Compound; Symmetry; Case; Functional; Remark; Result; experiment
Cu2Al2TeSe3; C2, #5; -; hybrid DFT (HSE06); without LO-TO splitting; highest optical phonon frequency at Γ 363 cm^-1; -
Pd3CuIn4; Im-3m; (211) surface; DFT (r2SCAN); -; vacuum work function 4.50 eV; -
CsCN3; P-1, #2; -; hybrid DFT (HSE06); -; calculated band-gap energy 4.98 eV; -
NiPtS2Cl2; P-3m1, #164; -; r²SCAN+rVV10; -; bulk modulus K 38 GPa; -
CuAu-I ordered InGaAs2; P-4m2; -; r²SCAN+rVV10; -; "density ρ 5.50 g/cm³; energy relative to competing phases 23 meV per atom; cohesive energy 3.33 eV per atom"; -
Mn7Sb2S10; C2/m, #12; -; PBEsol, on the structure from r²SCAN+rVV10; -; PBEsol high-frequency dielectric constant 15.62; -
CaPtHf2O6; Cmmm, #65; -; DFT (r2SCAN); -; ΔEf -3.02 eV per atom; -
SmNiBC; P4/nmm; (110) surface, no spin; DFT (r2SCAN); -; surface energy σ 1.46 J/m^2; -
Cs2TlAs3P4; Cc, #9; gap: HSE06, wavelength: 589, thickness: 500; r²SCAN+rVV10 with independent particles and HSE06's gap; -; "polarization-dependent absorption edge shift 0.18 eV; absorption coefficient at 589 nm 0.91 per μm; theoretical maximum solar cell efficiency for a film 500 nm thick 18.8 %; ε∞ (IPA) 6.96"; -
BaMg2Sb2; P-3m1; temperature: 300, bands: hse06, carriers: electrons, doping: 19; AMSET (r²SCAN's bands fitted to HSE06's, with spin-orbit coupling); -; "AMSET-calculated electron mobility μe at 300 K 79 cm² V⁻¹ s⁻¹; AMSET electron mobility along the second-best axis at 300 K 110 cm² V⁻¹ s⁻¹; ratio of POP to total scattering rate for electrons in the pristine crystal at T = 300 K 96 %; polar optical phonon scattering rate of electrons in the pure crystal at 300 K 62.5 per ps; electron mobility at n = 10¹⁹ cm⁻³ and 300 K (AMSET) 122 cm² V⁻¹ s⁻¹; σ (AMSET, ne = 10¹⁹ cm⁻³, T = 300 K) 195 S/cm"; -
Nb10C7; C2/m, #12; -; DFT (r2SCAN); -; magnetization M 0.00 μB per atom; -
AlTaO4; I41md, #109; temperature: 300; DFT (r2SCAN); -; r2SCAN BTE lattice thermal conductivity along c at 300 K 10.32 W m⁻¹ K⁻¹; AlTaO4 (C2/m): thermal conductivity 3.9 W/(m K) (polycrystal, 94.5% dense, 298 K, laser flash with DSC heat capacity)
LaAsSe(101) surface; Pnma, #62; -; r²SCAN+rVV10; -; surface energy σ 0.72 J/m^2; -
Li2LaAlSe4(100) surface; I-42m, #121; -; DFT (r2SCAN); -; surface energy σ 0.39 J/m^2; -
Pd3PtZn4; I4/mmm, #139; -; DFT (r2SCAN); -; "hyperbolic bandwidth 0.00 eV; CIELAB chroma C*ab 7; lightness L* 80; a* 0.00; color coordinate b* 7; minimum principal-axis plasma energy ħω_p,min 6.08 eV"; -
Sr4CdSi7; Fmm2; -; DFT (r2SCAN); -; magnetization M 0.00 μB per atom; -
AuAlO2; R-3m, #166; -; DFT (r2SCAN); -; "orientationally averaged coefficient of linear thermal expansion αL at 300 K from fully quasiharmonic r²SCAN calculations 7.4 10⁻⁶/K; fraction of the positive contribution to thermal expansion canceled by modes with negative Grüneisen parameters at 300 K (r2SCAN) 0.00 %; κ_lat/α_linear (r2SCAN, 300 K) 5.41 MW/m"; -
Be5Te4Se; Imm2, #44; -; r²SCAN+rVV10; -; calculated band-gap energy 2.17 eV; -
Cs2PtC18H18Br6; P-3m1, #164; -; r²SCAN+rVV10; -; magnetization M 0.00 μB per atom; -
CsSiBS4; I-4; -; DFT (r2SCAN); -; volume per atom 26.5 Å³ per atom; -
AgInTeSe; I212121; -; r²SCAN+D4; -; volume per atom 30.6 Å³ per atom; -
SrPtO2; Pmmm, #47; -; hybrid DFT (HSE06); -; calculated band-gap energy 2.38 eV; -
Be5PoTe4; I-4m2; temperature: 300; r²SCAN+rVV10; -; r2SCAN BTE lattice thermal conductivity along c at 300 K 22.40 W m⁻¹ K⁻¹; -
Li5Mn4Ga5CrTe15; Cm, #8; -; DFT (r2SCAN); -; "G 8 GPa; E 21 GPa"; -